Calculated properties

formula & space group & case & measured & functional & remark & result \\
\hline
BaAg2SnSe3Te & P1, no. 1 & (001) biaxial strain, ε_∥ = -3%, ε_⊥ = 0 & - & DFT (r2SCAN) & - & median optical excitation energy 4.362 eV; E(ε) − E(0) 12.53 meV/atom; avg. in-plane stress (+ = tension) -2.257 GPa \\
CuNbO3 & C2/m, no. 12 & under uniaxial strain of +1.5% in the [100] direction & unstrained CuNbO3 (C2/m): volume 13.54 Å³/atom (diffraction) & SevenNet-0 (machine-learned potential) & - & cell volume per atom 14.7 Å3/atom \\
Ti2Fe2Rh2ZnAl & P-4m2, no. 115 & - & - & DFT (r2SCAN) & doubtful & cell volume per atom 13.2 Å3/atom \\
BaSn3S4 & Cmmm, no. 65 & in the BaPb3S4 lattice & - & DFT (r2SCAN) & - & calculated E_g^dir 0.363 eV \\